Computed values

formula, symmetry, expt., theory, calculated direct band gap [eV]
orthorhombic perovskite TcSrO3, Pnma, -, DFT-PBE, 0.75
o-lutetium manganite, -, "LuMnO3 (P63cm): smallest direct gap = 1.5 eV (film, direct Tauc plot)", r²SCAN+U, 0.56
Ba(SCN)2 (barium thiocyanate), C2/c, -, DFT-HSE06, 5.14
SnPbS2, Pmc21, -, DFT-HSE06, 1.58